Calculated properties

G0W0@r2SCAN+U gives Al2VO5 (Cmcm) (start: r²SCAN+U) a band gap by G0W0 from r2SCAN+U of 1.91 eV, a least direct gap within one spin by G0W0 from r2SCAN+U of 1.92 eV, a splitting of the conduction edge between the spins by G0W0 from r2SCAN+U of 0.72 eV and a splitting of the valence edge between the spins by G0W0 from r2SCAN+U of 2.29 eV. G0W0@r2SCAN+U gives spinel CoFe2O4 (Fd-3m) (start: r²SCAN+U) a band gap by G0W0 from r2SCAN+U of 1.76 eV, a least direct gap within one spin by G0W0 from r2SCAN+U of 2.78 eV, a splitting of the conduction edge between the spins by G0W0 from r2SCAN+U of 2.14 eV and a splitting of the valence edge between the spins by G0W0 from r2SCAN+U of 1.02 eV. As measured, MnFe2O4 (Fd-3m) has a band gap of 1.5 eV (nanostructure, 6 nm, diffuse reflectance). G0W0@r2SCAN+U predicts that jacobsite (MnFe2O4) (start: r²SCAN+U) has a band gap by G0W0 from r2SCAN+U of 1.75 eV, a least direct gap within one spin by G0W0 from r2SCAN+U of 1.75 eV, a splitting of the conduction edge between the spins by G0W0 from r2SCAN+U of 2.14 eV and a splitting of the valence edge between the spins by G0W0 from r2SCAN+U of 1.13 eV.